First-principles data

Cr2TiNbHf2N6 [C2] was studied in r2SCAN meta-GGA, where its calculated density equals 9.117 g/cm^3, its mean distance to the closest neighbouring atom equals 2.120 angstrom, its cell parameter a equals 5.369 angstrom, its unit-cell edge length b equals 9.226 angstrom, its unit-cell edge length c equals 5.364 angstrom and its β (conventional cell) equals 109.9 degrees.
In experiments on Rh2BaAs2 (I4/mmm), a = 4.053, c = 12.77 Å (tetragonal ThCr2Si2 type, single crystal X-ray diffraction). ThCr2Si2-type Rh2BaAs2 was studied in r2SCAN meta-GGA, where its calculated density equals 7.652 g/cm^3, its mean distance to the closest neighbouring atom equals 2.643 angstrom, its cell parameter a equals 4.051 angstrom, its unit-cell edge length c equals 13.04 angstrom and its average As-site bond length (4 nearest neighbors) equals 2.446 angstrom.